Simulation summary

With SevenNet-0 (machine-learned potential), we obtain for CaPb3 [Pm-3m] a volume per atom of 30 Å³/atom. When it is measured, the volume is 29.25 Å³/atom (diffraction).

With GGA-PBEsol, we obtain for CuGaCr2Se6 [R3] (-0.5% uniaxial deformation along [0001]) a volume per atom of 19 Å³/atom.